When Nowotny–Juza lithium zinc arsenide (P = 4.5 GPa) is calculated with B1WC, the calculated electronic band gap is 1.67 eV. In experiments on LiZnAs (F-43m) at ambient pressure, the band gap is 1.51 eV (300 K, optical absorption edge).
When InAl4NAs4 in Imm2, #44 is calculated with MS-B86bl, the calculated electronic band gap is 0.82 eV.
When wurtzite indium arsenide is calculated with hybrid DFT (HSE06), the calculated electronic band gap is 0.42 eV. As measured, InAs (wurtzite, P63mc) has a band gap of 0.44 eV (nanostructure, 300 K, polarized photocurrent spectroscopy).
When KNaAsH in P3m1, #156 is calculated with LDA+SOC, the calculated electronic band gap is 0.45 eV.